CaCu5-type LaCo5 (P6/mmm), +1% biaxial strain in the (0001) plane
functional: GGA-PBEsol
density of states within about 0.2 eV of the Fermi level: 1.588 states/eV per atom
spin polarisation near the Fermi level: -81.01 %
largest spin moment on one atom: 1.562 μB
energy relative to the unstrained cell: 1.868 meV/atom
mean in-plane stress, positive in tension: 1.696 GPa
lab value: unstrained LaCo5 (P6/mmm): ordered moment = 1.76 μB (for Co, 293 K, time-of-flight neutron powder diffraction)

In7PAs6 (R3, No. 146), +1.5% biaxial strain in the (11-20) plane
functional: GGA-PBEsol
lattice constant c: 10.65 Å
density: 5.385 g/cm³
mean distance to the nearest neighbour: 2.616 Å
shortest distance from In to its first shell of neighbours: 2.566 Å
longest distance from In to its first shell of neighbours: 2.660 Å
strain normal to the (11-20) plane: -1.158 %

LaCeO3 (P3m1), +1.6% biaxial strain in the (0001) plane
functional: CHGNet 0.3.0 (machine-learned potential)
volume: 16.2 Å³ per atom

FePS3 (C2/m), -1.2% biaxial strain in the (001) plane
functional: HSE
remark: not the ground state
magnetic moment: 0.00 μB per atom

FeMnSSe (R3m, No. 160)
functional: GGA-PBE
mean Fermi velocity: 3.159 10⁵ m/s
largest spin moment on one atom: 3.499 μB

TiCo (Pm-3m, No. 221), -1.5% biaxial strain in the (001) plane
functional: MEAM (force field)
energy relative to the unstrained cell: 5.534 meV/atom
mean in-plane stress, positive in tension: -4.644 GPa

MgLa2GeO6 (P4/mmm, No. 123)
functional: SevenNet-l3i5 (machine-learned potential)
remark: without LO-TO splitting
highest zone-center phonon: 702 cm⁻¹

rock-salt NaF (Fm-3m)
functional: r²SCAN
remark: doubtful: it includes the strain energy of another functional's geometry
formation energy: -2.93 eV per atom
lab value: formation enthalpy = -576.6 kJ/mol (villiaumite)

Ag2AuSn (P3m1, No. 156), +1.5% biaxial strain in the (0001) plane
functional: vdW-DF-cx
volume: 19.5 Å³ per atom

Sr3V2O6 (C2/m, No. 12)
functional: PBE+U
formation energy: -2.85 eV per atom

Co2Ge (Pnma)
functional: vdW-DF2
magnetic moment: 0.34 μB per atom

PbGeCl4 (R-3m, No. 166)
functional: GGA-PBE
remark: without LO-TO splitting
highest zone-center phonon: 181 cm⁻¹

GaCl3, sheet
functional: revPBE
electron affinity: 3.71 eV

B20 CoSi (P213)
functional: r²SCAN
volume: 10.6 Å³ per atom

Sr2TiRuO6 (P4/mbm, No. 127), +2% biaxial strain in the (001) plane
functional: r²SCAN
density of states within about 0.4 eV of the Fermi level: 0.181 states/eV per atom
spin polarisation near the Fermi level: -87.89 %
largest spin moment on one atom: 1.470 μB

LiLaTi2O6 (I-42m, No. 121)
functional: RPBE
remark: doubtful
hole mass (harmonic mean over directions): 2.257 m_e

In3Ga3N4As2 (P3m1, No. 156), +1% biaxial strain in the (10-10) plane
functional: PET-OMAD-S (machine-learned potential)
energy relative to the unstrained cell: 1.765 meV/atom
mean in-plane stress, positive in tension: 1.653 GPa

InGaSSe, freestanding sheet
functional: LDA
electron effective mass: 0.19 electron masses

MgCu2Zn3O6 (R3, No. 146)
functional: GGA-PBE
volume: 12.2 Å³ per atom

NbTi3O8 (Pmm2, No. 25), +4.5% biaxial strain in the (100) plane
functional: MACE-MPA-0 (machine-learned potential)
energy relative to the unstrained cell: 34.39 meV/atom
mean in-plane stress, positive in tension: 6.573 GPa

GaBP2 (R3m, No. 160)
functional: PBEsol+SOC
electron effective mass: 0.32 electron masses

NiAs-type baria (P63/mmc, No. 194), -0.5% biaxial strain in the (0001) plane
functional: PBE+SOC
calculated band gap: 2.39 eV
lab value: unstrained BaO (Fm-3m): band gap = 3.8 eV

Ge5SiN8 (I-4), -4.5% biaxial strain in the (100) plane
functional: HSE06@PBE
calculated band gap: 3.83 eV

In3GaP4 (Pmm2, No. 25), +1.5% biaxial strain in the (001) plane
functional: PBE+D3(BJ)
hole mass (harmonic mean over directions): 0.150 m_e